Se1 Te1 Zn2 (R3m); PBE; volume per atom 26.4 Å³ per atom
zinc-blende GaAs (F-43m), P = 6 GPa; GFN1-xTB (tight binding); volume per atom 22.1 Å³ per atom; vs measured: GaAs (F-43m) at ambient pressure: volume = 22.59 Å³/atom (diffraction)
antifluorite Rb2Se, under biaxial strain of -2.25% in the (001) plane; PBEsol; volume per atom 40.6 Å³ per atom; vs measured: unstrained Rb2Se (Fm-3m): volume = 42.97 Å³/atom (diffraction)
wurtzite AlN (P6_3mc), uniaxial strain ∥ [1-100]: -3%; MEAM (force field); volume per atom 10.4 Å³ per atom; vs measured: unstrained AlN (P63mc): volume = 10.43 Å³/atom (diffraction)